Crystal, Space group, Case, lab value, Theory, Remark, Result
cubic ScPb2PS6, "Fm-3m, #225", -, -, LAK, -, electronic DOS in a window of about ±0.2 eV centered on the Fermi energy 0.341 states/eV per atom
ordered InSbS0.5Te2.5, -, "ultrathin sheet, on the lattice of Bi2Sb2STe5", -, PBE, doubtful, CBM depth below vacuum 4.93 eV
hexagonal ZrSiC2, "P63mc, #186", -, -, PBE, -, heat of formation -0.01 eV atom⁻¹
rhombohedral barium niobium bismuth oxide BaNb2Bi2O11, "R-3m, #166", -, -, PBE, -, electron effective mass 0.35 m₀
tetragonal sodium lanthanum lead oxide NaLaPb2O6, "I-42m, #121", -, -, r2SCAN, -, electron effective mass 0.20 m₀
trigonal GeAs2CSe5, "P3m1, #156", -, -, rev-vdW-DF2, -, average volume per atom 20.6 Å³/atom
rock-salt HfN, Fm-3m, -, "HfN (Fm-3m): plasma energy = 8.01 eV (film, 295 K, Drude-Lorentz fit to published optical spectra)", LDA, -, electronic DOS in a window of about ±0.2 eV centered on the Fermi energy 0.292 states/eV per atom; Fermi velocity averaged over the Fermi surface 11.30 10⁵ m/s; free-carrier plasma energy averaged over all directions 9.505 eV; (ρλ)_avg over directions 6.393 10⁻¹⁶ Ω m²
trigonal C5Si, "P3m1, #156", -, -, non-SCC DFTB+LJ (tight binding), -, harmonic mean of the directional hole effective masses 0.531 m₀